[PBEsol] WInO4 (#164), -1% (10-10) biaxial strain: electron effective mass m* = 1.97 m₀
[rev-vdW-DF2] PF3 (#40), at 8 GPa: electron effective mass m* = 2.08 m₀
[vdW-DF-C09] Sn2Mg2SeTe3 (#156) (remark: doubtful: the gap is so narrow that the bands may be inverted): electron effective mass m* = 0.41 m₀
[rVV10] C6H2Br2N2O (P212121): electron effective mass m* = 4.07 m₀
[TASK] Na3AsS4 (Pmn21) (remark: doubtful): electron effective mass m* = 2.65 m₀
[vdW-DF2] chalcopyrite AgAlS2 (I-42d), +4.5% shear strain between [110] and [001]: electron effective mass m* = 0.21 m₀
[r2SCAN+D3(BJ)] C8H8Br4 (#14), +2.25% biaxial strain parallel to (001), zero out-of-plane strain (remark: doubtful): electron effective mass m* = 2.58 m₀
[PBEsol] PbZnSSe (Cm): electron effective mass m* = 0.22 m₀
[PBEsol] MgZn2HgSe4 (Aem2): electron effective mass m* = 0.08 m₀
[PBEsol] ZnTe (F-43m): electron effective mass m* = 0.08 m₀ [experiment: electron mass 0.13 m_e]
[r2SCAN+rVV10] Pb3STeSe (#12), -2.4% (100) biaxial strain: electron effective mass m* = 0.14 m₀
[PBEsol] K3BiAs6Se12 (#147): electron effective mass m* = 0.30 m₀
[PBEsol] Pb2ZnWO6 (#225): electron effective mass m* = 1.37 m₀
[PBEsol] In3AlP3As (#38): electron effective mass m* = 0.07 m₀
[PBEsol] RbKCl2F12 (#148), +2% biaxial strain parallel to (11-20), zero out-of-plane strain (remark: doubtful: two programs disagree under PBEsol): electron effective mass m* = 5.43 m₀
[r2SCAN+D4] C10H16N2O2 (#2), at 1 GPa (remark: doubtful): electron effective mass m* = 2.24 m₀
[r2SCAN-L] Mg2CuScS4 (#121): electron effective mass m* = 1.04 m₀
[PBEsol] Ga2AlAs3 (#8): electron effective mass m* = 0.06 m₀
[WC] GaBN2 (#156), +1% (0001) biaxial strain: electron effective mass m* = 0.36 m₀
[HSE06] InB2N3 (P63/m), at 1 GPa: electron effective mass m* = 0.30 m₀
[r2SCAN] AgCuAl2S4 (I-42m), +1% biaxial strain in the (001) plane: electron effective mass m* = 0.25 m₀
[r2SCAN+D3(BJ)] α-CF4 (C2/c), at 1.5 GPa: electron effective mass m* = 0.65 m₀
[LDA] K2GeBr6 (#87): electron effective mass m* = 0.40 m₀
[TASK] PbSnS2 (Amm2), -1% biaxial strain in the (001) plane: electron effective mass m* = 0.23 m₀